## tetragonal ordered Rb2S0.5Se0.5 [No. 123]
PBEsol+D3(BJ) results
cell volume per atom: 37.5 Å3/atom

## tetragonal AgAl3As2Te2 [No. 115], ε_biax = +0.8% in the (100) plane
PBEsol+D3(BJ) results
cell volume per atom: 25.7 Å3/atom

## Mo2GaC MAX phase [P63/mmc], -1% uniaxial strain along [1-100]
r²SCAN results
cell volume per atom: 13.2 Å3/atom

## tetragonal SrAu2MgSn [No. 119]
PBEsol results
cell volume per atom: 23.7 Å3/atom

## orthorhombic SrCaMgP2 [No. 36]
LDA results
cell volume per atom: 23.4 Å3/atom

## orthorhombic Hf2PtPd [No. 38]
PBEsol results
cell volume per atom: 18.2 Å3/atom

## cubic mercury telluride [No. 216], ε_biax = -3% in the (001) plane
r²SCAN results
cell volume per atom: 34.8 Å3/atom
expt.: unstrained HgTe (F-43m): volume = 33.70 Å³/atom (diffraction)

## cubic Ti3Sn [No. 221], +1% [111] uniaxial strain
HSEsol results
cell volume per atom: 17.4 Å3/atom

## cubic RuPdSi2 [No. 225]
PBEsol+SOC results
cell volume per atom: 13.1 Å3/atom

## monoclinic MgCdZn2Te2S2 [No. 3]
LDA results
cell volume per atom: 25.3 Å3/atom

## orthorhombic Mg3TaN3 [No. 63], ε_biax = -2% in the (100) plane
PBEsol results
cell volume per atom: 12.7 Å3/atom

## ScGaAlN3 [I4mm], +0.8% uniaxial strain along [001]
PET-OMat-S (machine-learned potential) results
cell volume per atom: 10.1 Å3/atom

## Mo2CuAl9 [P312]
AM05 results
cell volume per atom: 14.8 Å3/atom

## cubic FeIr7 [No. 225], under 15 GPa
HISS results
remark: not the ground state
cell volume per atom: 13.3 Å3/atom

## silicon-III, -1.5% [001] uniaxial strain
TPSS results
cell volume per atom: 18.0 Å3/atom
expt.: unstrained Si (Ia-3): volume = 18.26 Å³/atom (diffraction)

## zinc-blende germanium carbide
PET-OMAD-S (machine-learned potential) results
cell volume per atom: 11.9 Å3/atom